Computed values

1. ZrGeO4 (Cmmm): DFT (PBEsol) (remark: without LO-TO splitting) highest optical phonon frequency at Γ 781 1/cm [experimental value: ZrGeO4 (I41/a): highest zone-centre phonon = 802 cm⁻¹ (powder, Raman spectroscopy)]
2. rhombohedral HgO (mercury monoxide) (R3m): r2SCAN meta-GGA (remark: without LO-TO splitting) highest optical phonon frequency at Γ 287 1/cm